First-principles data

- Ru7Co [Fm-3m], +1.6% biaxial strain in the (001) plane: optB88-vdW calculated band-gap energy 0.00 eV
- Pd2Au3CoIn3 [No. 189], 5 GPa: revTPSS calculated band-gap energy 0.00 eV
- HfZrTaS6 [No. 156]: HSE06+D3(BJ) calculated band-gap energy 0.00 eV
- Pb7S5Se2 [C2/m], +1.5% biaxial strain in the (001) plane: HSE calculated band-gap energy 0.73 eV
- Pb3P2Se6 [P-3], +1% uniaxial strain along [1-100]: r²SCAN calculated band-gap energy 0.98 eV
- SnGeO4 [I-4]: GW (G0W0 from HSE06) calculated band-gap energy 6.22 eV
- Cd6MgZnS6Se2 [Fmm2]: M06-SX calculated band-gap energy 2.22 eV
- CH3SiNO [No. 62], biaxial ε∥ = -1%, (001) plane: HSE06+D3 calculated band-gap energy 7.16 eV
- ordered GaTe0.5Se0.5 [No. 187]: HSEsol calculated band-gap energy 0.88 eV; vs experiment: GaTe0.5Se0.5 (alloy, monoclinic, C2/m): band gap 1.8 eV (nanostructure, photoluminescence)
- CdSnGeO5 [No. 15]: RS-DDH calculated band-gap energy 4.03 eV
- V4Pd [No. 69], 8 GPa: HSE calculated band-gap energy 0.00 eV
- Zn3STe2 [No. 24]: HSE calculated band-gap energy 0.66 eV
- Ni2MnFe [No. 47]: PBEsol+DMFT calculated band-gap energy 0.00 eV
- GeSb2S4 [No. 160], biaxial ε∥ = -1.6%, (0001) plane: DFT-LDA calculated band-gap energy 0.15 eV
- NbSnSe4, sheet, +1% biaxial strain in its plane: GGA-PBEsol calculated band-gap energy 0.00 eV
- chromium pentafluoride [No. 12]: rev-vdW-DF2 (remark: doubtful: the gap is so narrow that the bands may be crossed or inverted) calculated band-gap energy 0.03 eV